First-principles data

Calculations on Ti₂PdAg in P4/mmm, no. 123 with r2SCAN+SOC yield an atomic volume of 16.0 Å3/atom. Calculations on Cu₂ZnGeS₂Te₂ in Fmm2, no. 42 (P = 4 GPa) with DFT (PBEsol) yield an atomic volume of 21.0 Å3/atom. With HSE06 hybrid DFT, we obtain for HgZn₄Te₅ in R3m, no. 160 (P = 2 GPa) an atomic volume of 29.1 Å3/atom. With PET-OMAD-S (machine-learned potential), we obtain for GaAl₂B₂P₅ in Imm2, no. 44 an atomic volume of 16.4 Å3/atom. With ωB97X, we obtain for CdBi₂PbO₆ in R3, no. 146 an atomic volume of 15.9 Å3/atom. With HSE12+SOC, we obtain for Ti6HfNb2In3 in Cmmm (+2.4% biaxial strain in the (001) plane) an atomic volume of 19.0 Å3/atom. With HSE06 hybrid DFT, we obtain for Sc₄AsS₃ in I4/mmm, no. 139 an atomic volume of 18.2 Å3/atom. With HSE06 hybrid DFT, we obtain for LaY2LuO6 in P3m1 an atomic volume of 14.0 Å3/atom. With DFT (PBEsol), we obtain for PbNb₂O₆ (lead metaniobate) in C2/m, no. 12 an atomic volume of 14.7 Å3/atom. In experiments on PbNb2O6 (R3m), the volume is 13.62 Å³/atom (diffraction). Calculations on Ti₂CoAl₃ in R3̄m, no. 166 (P = 4 GPa) with DFT (PBEsol) yield an atomic volume of 14.1 Å3/atom. With vdW-DF2, we obtain for Ta4Pd3Pt3 in Cmmm an atomic volume of 17.7 Å3/atom. Calculations on LiLuTe₂ in P3̄m1, no. 164 with r2SCAN meta-GGA yield an atomic volume of 27.7 Å3/atom. Calculations on TaIrPtNi in Pmmm with rMS-RPBEl yield an atomic volume of 14.1 Å3/atom. Calculations on SnSi₇ in P3m1, no. 156 with r2SCAN meta-GGA yield an atomic volume of 21.7 Å3/atom. With HSE06 hybrid DFT, we obtain for cubic perovskite cesium calcium chloride in Pm3̄m, no. 221 an atomic volume of 32.3 Å3/atom. With r2SCAN meta-GGA, we obtain for MgCdGe2P4 in I-4 an atomic volume of 22.2 Å3/atom. Calculations on BaSnZnSb₂ in Cmc2₁, no. 36 (P = 3 GPa) with HSE03 yield an atomic volume of 29.3 Å3/atom. Calculations on Be2Pb5S4Se3 in R3m with DFT (PBEsol) yield an atomic volume of 23.3 Å3/atom. Calculations on SrPt₂ZnIn in I4̄m2, no. 119 with r2SCAN+SOC yield an atomic volume of 21.3 Å3/atom. With DFT (PBEsol), we obtain for Sn₅Ge₂Si₃ in R3m, no. 160 an atomic volume of 27.6 Å3/atom. With rev-vdW-DF2, we obtain for TiTaMnNi in F4̄3m, no. 216 an atomic volume of 13.7 Å3/atom. With PET-OMat-S (machine-learned potential), we obtain for Al₈CoPtNi₂ in C2/m, no. 12 an atomic volume of 14.0 Å3/atom. Calculations on Mg₃CdS₄ in P4̄3m, no. 215 with DFT (PBEsol) yield an atomic volume of 23.1 Å3/atom. With DFT (PBEsol), we obtain for In4PN2Sb in P-4m2 an atomic volume of 21.8 Å3/atom.